First-principles data

* calcium fluoride (CaF2) (Fm-3m, #225), uniaxially strained by -1.5% along [110]: PBE+D3(BJ) (remark: without LO-TO splitting) highest optical phonon frequency at Γ 325 1/cm [measured: unstrained CaF2 (fluorite, Fm-3m): highest zone-centre phonon = 323 cm⁻¹ (single crystal, 300 K, Raman spectroscopy)]
* scandium thallium sulfide (ScTlS2) (P6_3/mmc, #194), (10-10)-plane biaxial strain: -1%: r2SCAN (remark: without LO-TO splitting) highest optical phonon frequency at Γ 370 1/cm
* Zn2Bi intermetallic (P6/mmm, #191): LDA (remark: doubtful) D(E) averaged from about 0.2 eV below to about 0.2 eV above EF 0.419 states/eV per atom
* LiBaAs (P-6m2), +1.2% biaxial strain in the (0001) plane: PBE lattice parameter a 4.604 Å, c-axis lattice parameter 4.603 Å, crystallographic density Dx 4.306 g/cc, mean nearest-neighbour (NN) spacing 2.944 Å, shortest bond length from Ba to its first coordination sphere 3.516 Å, d_max from Ba to its first coordination shell 3.516 Å
* TiSnO4 (Cmmm), on the lattice of GeSnO4: PBE calculated Eg^dir 1.938 eV
* spinel CdAl2O4 (Fd-3m, #227): PBE enthalpy of formation -2.44 eV per atom [measured: formation enthalpy = -1917 kJ/mol (298 K, Kubaschewski's thermochemical tables)]
* Li2W2O7 (P-1), +1% biaxial strain in the (001) plane: GLLB-SC (remark: doubtful) mh* (harmonic average over directions) 5.345 m_0
* Sb3N5 (Cmcm, #63), uniaxially strained by +1.2% along [001]: PBEsol (remark: doubtful: the gap is so narrow that the bands may be inverted) mh* (harmonic average over directions) 1.110 m_0
* Ba2SrSi6N2O12 (P3), at 12 GPa: PBE electron effective mass m* 0.54 m_0
* In2AlAsSb2 (Imm2, #44): r2SCAN calculated Eg 0.19 eV
* HfTiS2Se2, ultrathin sheet: PW91 electron affinity (EA) 5.45 eV
* InGaSe2, sheet, +0.8% uniaxial strain along a shortest lattice vector: LDA (remark: doubtful) electron affinity (EA) 4.33 eV
* magnesium zinc oxide (MgZn2O3) (P3m1, #156): PBE enthalpy of formation -1.81 eV per atom
* scandium indium aluminum oxide (Sc2InAlO6) (R3, #146): MACE-MPA-0+D3(BJ) (machine-learned potential) enthalpy of formation -3.09 eV per atom
* lead tin hafnium oxide (PbSnHf2O6) (P4/mmm, #123): MACE-MPA-0 (machine-learned potential) bulk elastic modulus 171 GPa
* thallium calcium bromide (TlCaBr3) (Pm-3m, #221): r2SCAN volume 35.8 Å^3/atom
* w-BN (P63mc): LDA direction-averaged optical dielectric constant 4.593, orientationally averaged refractive index in the long-wavelength limit 2.143, refractive index difference ne − no 0.036 [measured: BN (hexagonal layered (hBN), P63/mmc): size of the birefringence = 0.9 (single crystal, at 250 nm, optically negative, imaging spectroscopic ellipsometry); BN (phase not stated): refractive index = 2.1 (long-wavelength electronic limit); BN (zincblende, F-43m): electronic permittivity = 4.46 (300 K)]
* B1 TaC: rSCAN enthalpy of formation -0.76 eV per atom [measured: formation enthalpy = -143.6 kJ/mol, or -0.7442 eV/atom (298 K)]
* PbGeS4 (Cmmm): SevenNet-0 (machine-learned potential) (remark: doubtful: it relaxed to a cell whose proportions differ from the given one's by over 8%) volume 24.5 Å^3/atom
* lithium hafnium nitride (Li2HfN2) (P-3m1, #164): MS2 (remark: without LO-TO splitting) highest optical phonon frequency at Γ 658 1/cm
* Rb2SnBrClI4 (I4mm, #107): PBEsol calculated Eg 0.23 eV
* indium gallium aluminum phosphide (InGaAl2P4) (R3m, #160), uniaxially strained by +1.5% along [0001]: PET-OMat-S+D3(BJ) (machine-learned potential) strain energy Es 2.021 meV/atom, σ (uniaxial, tension positive) 2.069 GPa
* dhcp Co (P6_3/mmc, #194): r2SCAN magnetization M 1.78 Bohr magnetons per atom [measured: Co (fcc, Fm-3m): saturation moment per atom = 1.7 μB (approximate value)]
* GeHfO3 (Amm2): PBE crystallographic density Dx 7.030 g/cc, mean nearest-neighbour (NN) spacing 1.964 Å, lattice parameter a 4.034 Å, b-axis length 5.781 Å, c-axis lattice parameter 6.059 Å, mean distance d_avg of the 6 nearest atoms from the Hf site 2.097 Å